Computed values

We ran HSE12s on CoFe₂Mn₃ [P2/m, no. 10] and found that its theoretical band gap is 0.00 eV.

When CsPbCO₃H [P6̄m2, no. 187] (at 3 gigapascals) is calculated with HSE06@PBE, the theoretical band gap is 1.64 eV.

In the lab, HgSe (F-43m) shows a band gap of 0.0 eV (zero-gap material). When HgSe [P42/mnm] is calculated with HSE, the theoretical band gap is 0.00 eV.

We ran HSE on CaPd₂Sn₂ [I4/mmm, no. 139] and found that its theoretical band gap is 0.00 eV.

We ran LDA on PoY [R3̄m, no. 166] and found that its theoretical band gap is 0.00 eV.

When F₃H₆NiO₃ [R3m, no. 160] is calculated with AM05, the theoretical band gap is 0.00 eV.

When AlAuHg₂Se₄ [I4̄2m, no. 121] is calculated with HSE, the theoretical band gap is 0.37 eV.

When O3PbSn (Fd-3m) is measured, the band gap is 2.8 eV (powder, UV-vis diffuse reflectance). When pyrochlore O₃PbSn is calculated with mBEEF, the theoretical band gap is 0.00 eV.

When WTiTe4 [Cm] is calculated with HSE03, the theoretical band gap is 0.00 eV.

When Ga3BNAs3 [Cm] is calculated with MS0, the theoretical band gap is 0.00 eV.

We ran GW (G0W0@PBEsol) on AsNa₃S₄ [I4̄2m, no. 121] and found that its theoretical band gap is 4.22 eV.

We ran PBE0 on LuScC3N6 [Cm] and found that its theoretical band gap is 3.91 eV.

When CrV₄ [R3̄m, no. 166] is calculated with HSE, the theoretical band gap is 0.00 eV.

We ran N12 on ordered Sc₂S₀.₅Se₂.₅ [C2/m, no. 12] ([100] axis strained uniaxially by +2.4%) and found that its theoretical band gap is 0.00 eV.

When Cd₃S₂Se₄Zn₃ [Cm, no. 8] is calculated with HSE, the theoretical band gap is 2.04 eV.

We ran MS1 on C3H6MoN2O6 [P21/m] and found that its theoretical band gap is 3.02 eV.

When Na₄O₅Te [I4, no. 79] ((110) plane strained biaxially by +1%, remaining dimensions unchanged) is calculated with HSE, the theoretical band gap is 3.54 eV.

When Cu₃In₃Ni₄ [P2/m, no. 10] is calculated with r²SCAN, the theoretical band gap is 0.00 eV.

We ran HSE on Ag₅LaSe₄ [C2/m, no. 12] (biaxially strained by +1.6% in the (100) plane) and found that its theoretical band gap is 0.63 eV.

When HfO₉Pb₃Ti₂ [Pm, no. 6] is calculated with HSE, the theoretical band gap is 3.30 eV.

We ran HSE06+D3 on B₂C₈HgN₈ [P3̄m1, no. 164] (at 1.5 gigapascals) and found that its theoretical band gap is 6.31 eV.

We ran TASK on As₅B₆N [Pmm2, no. 25] (at the lattice parameters of B₆NP₅) and found that its theoretical band gap is 0.44 eV.

When BaAu3Ge [I4mm] is calculated with MS-B86bl, the theoretical band gap is 0.00 eV.

When Hf3VCo4 [P4/mmm] is calculated with HISS, the theoretical band gap is 0.00 eV.

When ordered GaSi₀.₅Ge₀.₅O₃ [P31m, no. 157] is calculated with HSE, the theoretical band gap is 4.64 eV.

We ran r²SCAN on AlGeTa [I4mm, no. 107] (at the lattice parameters of WAlGe) and found that its theoretical band gap is 0.00 eV.

When C₄MnN₆ [P4₂/mnm, no. 136] is calculated with HSE (remark: not the ground state), the theoretical band gap is 4.21 eV.

When B5N3As2 [Cm] (+2% biaxial strain in the (001) plane) is calculated with LAK, the theoretical band gap is 0.76 eV.

When Ga₃InNSb₃ [P3m1, no. 156] is calculated with r²SCAN, the theoretical band gap is 0.00 eV.

We ran GGA-PBEsol on CrMo₄Ni [P3m1, no. 156] and found that its theoretical band gap is 0.00 eV.

We ran HSE on CuInMg₂Se₄ [P1, no. 1] (Cm configuration, 46% heteroatomic pairs) and found that its theoretical band gap is 1.02 eV.

In experiments on unstrained AlAs (F-43m), the band gap is 2.16 eV (298 K). When NiAs-type AlAs [P6₃/mmc, no. 194] ([0001] axis strained uniaxially by +1%) is calculated with HSE, the theoretical band gap is 0.00 eV.